Computed values

When ordered AlTe0.25S0.75 in Pm-3m, #221 is calculated with DFT-r2SCAN, the density is 3.546 g/cm³, the mean distance to the nearest neighbour is 2.688 Å, the lattice constant a is 5.376 Å, the mean distance from Te to its 6 nearest neighbours is 2.688 Å and the mean distance from S to its 6 nearest neighbours is 2.688 Å.
When Pt substituting for Mg (Pt_{Mg}) (3-fold site) in low-pressure magnesium boronitride (1 in 24) is calculated with r²SCAN+rVV10, the substitution energy is 4.3 eV.
We ran DD-PBE0 on rutile tin(IV) oxide and found that its theoretical widest gap near the Fermi level is 3.610 eV and its theoretical gap between filled and empty levels is 3.610 eV. As measured, it has a band gap of 3.6 eV (tetragonal).
We ran DFT-HSE06 on a Ba2InO3F(100) slab in P4/nmm, #129 (4.2 Å film) and found that its theoretical band gap is 3.0 eV. Measurements on bulk Ba2InO3F (P4/nmm) find a band gap of 4.28 eV (powder, diffuse reflectance).
We ran DFT-PBEsol on In6AsSb5 in P4mm and found that its density of states within about 0.4 eV of the Fermi level is 0.423 states/eV per atom.
We ran DFT-HSE06 on a HT-TiPtGe(010) slab in Pnma, #62 (7.7 Å film) (remark: doubtful: it includes the strain energy of another functional's geometry) and found that its surface energy is 2.1 J/m².
When a FePd2Zn(110) slab in P4/mmm, #123 (3.9 Å film) is calculated with DFT-HSE06 (remark: doubtful: it includes the strain energy of another functional's geometry), the surface energy is 1.5 J/m².
When Mn substituting for Ge (Mn_{Ge}) in phenacite-type trigermanium tetranitride (1 in 18) is calculated with DFT-PBEsol, the substitution energy is 1.3 eV.
When a TiPd3(100) slab in I4/mmm, #139 (5.8 Å film) is calculated with DFT-HSE06, the theoretical band gap is 0.0 eV.
When Cd4ZnSe3STe in C2, #5 is calculated with DFT-r2SCAN, the lattice constant a is 6.072 Å, the lattice constant b is 30.35 Å, the lattice constant c is 4.305 Å, the density is 5.409 g/cm³, the mean distance to the nearest neighbour is 2.597 Å and the mean distance from S to its 4 nearest neighbours is 2.495 Å.
When PbGe2Se2Te in Cm, #8 is calculated with DFT-PBEsol, the volume is 25 Å³ per atom.
We ran PET-MAD-S 1.6 (machine-learned potential) on a neutral vacancy on the Ti sublattice (V_{Ti}) (6-fold site) in Ti3C2As in P63/mmc, #194 (48-atom cell, from the pure elements) and found that its formation energy is 7.3 eV.
When P substituting for C (P_{C}) (site 1 of 2) in ZrTi5C6 in C2/m, #12 (1 in 18) is calculated with DFT-HSE06, the density of states within about 0.4 eV of the Fermi level is 0.114 states/eV per atom.
We ran rVV10 on a neutral vacancy on the Se sublattice (V_{Se}) (site 2 of 4) in TaMo3Se4Te4 in P1, #1 (24-atom cell) (remark: doubtful: it relaxed to a cell whose proportions differ from the given one's by over 8%) and found that its density of states within about 0.4 eV of the Fermi level is 0.195 states/eV per atom.
We ran DFT-r2SCAN on Hf4Zr3Ti3Rh2 in R-3m and found that its volume is 20 Å³ per atom.
We ran DFT-HSE06 on Bi substituting for Sb (Bi_{Sb}) in LaAuSb in P63/mmc, #194 (1 in 12) and found that its substitution energy is 0.5 eV.
We ran DFT-PBEsol on a Fe4Al3Si(110) slab in P4/mmm, #123 (6.0 Å film) and found that its mean distance to the nearest neighbour is 2.404 Å, its distance between the film's outermost nuclei is 4.230 Å and its shortest distance between two atoms is 2.310 Å.
When ordered In0.25Ga0.75Te in P63mc, #186 is calculated with r²SCAN+D3(BJ), the lattice constant a is 4.126 Å and the lattice constant c is 34.44 Å.
When La3Ni4Si2 in C2/m is calculated with DFT-PBEsol, the volume is 19 Å³ per atom.
We ran DFT-PBEsol on ordered K0.25Li1.75O in P-43m, #215 (remark: doubtful: the cell and its end members may not have kept one structure) and found that its energy of mixing from Li2O and K2O in the Fm-3m structure is 207.6 meV/atom.
When Ta substituting for W (Ta_{W}) (next to 8 W) in ordered W0.75Mo0.25 in Fm-3m, #225 (1 in 24) is calculated with DFT-r2SCAN (remark: doubtful), the density of states within about 0.4 eV of the Fermi level is 0.495 states/eV per atom.
We ran DFT-r2SCAN on a neutral vacancy on the Nb sublattice (V_{Nb}) in Nb2FePtSn2 in I-42d, #122 (24-atom cell, from the pure elements) and found that its formation energy is 2.4 eV.
When a (10-10) film of Sc6Zr2Ag (about 15 Å thick (on the ordered crystal's own axes), with Hf for the outermost Sc) is calculated with HSEsol, the theoretical band gap is 0.0 eV.
We ran OFR2 on In4AlPAs4 in I-4m2 (remark: doubtful: it includes the strain energy of another functional's geometry) and found that its formation energy is -0.4 eV per atom.
When RuAgF6 in P-31c is calculated with SevenNet-0 (machine-learned potential), the shear modulus (Hill average) is 6.34 GPa, the Young's modulus (Hill average) is 15.75 GPa, the elastic constant C11 is 16.39 GPa, the elastic constant C12 is 5.10 GPa, the elastic constant C13 is 7.35 GPa and the elastic constant C33 is 20.38 GPa.
We ran DFT-PBEsol on a neutral vacancy on the vanadium sublattice (v_{V}) in Nb3V2N5 in P-6m2, #187 (40-atom cell) and found that its density of states within about 0.4 eV of the Fermi level is 0.306 states/eV per atom, its spin polarisation near the Fermi level is 7.49 %, its net spin moment of the cell is 0.974 μB and its largest spin moment on one atom is 0.232 μB.
We ran DFT-r2SCAN on CsTlO2 in C2/m and found that its electron effective mass is 0.32 electron masses.
When the (100) surface of BaCuGe3 in I4mm (9.0 Å film) is calculated with PBEsol+SOC (remark: doubtful), the density of states within about 0.2 eV of the Fermi level is 0.326 states/eV per atom.
We ran SG4 on ThCuAsO in P4/nmm, #129 and found that its elastic constant C33 is 170.0 GPa, its elastic constant C44 is 84.36 GPa, its Poisson's ratio (Hill average) is 0.274, its longitudinal speed of sound in a polycrystal is 4.920 km/s, its transverse speed of sound in a polycrystal is 2.744 km/s and its elastic Debye temperature is 360.7 K.
We ran DFT-r2SCAN on a film, in (001) orientation, of Ba2CoN2 (about 13 Å thick (on the ordered crystal's own axes), with P for the outermost N) and found that its magnetic moment is 0.6 μB per atom.
We ran DFT (LDA) on a neutral vacancy on the As sublattice (V_{As}) (site 2 of 2) in Sc8GeAs5 in I-4, #82 (28-atom cell) and found that its density of states within about 0.4 eV of the Fermi level is 0.980 states/eV per atom.
We ran DFT (LDA) on Ga substituting for In (Ga_{In}) (site 1 of 5) in In5Al2Sb7 in Cm, #8 (1 in 15) (remark: doubtful: it includes the strain energy of another functional's geometry) and found that its substitution energy is -0.1 eV.